Simulation summary

6H-ZnS (P63mc) (at 1.5 GPa) was studied in DFT (LDA), where its cell volume per atom equals 18.4 A^3/atom. Experimentally, ZnS (10-layer polytype, P63mc) at ambient pressure has a volume of 19.76 Å³/atom (diffraction).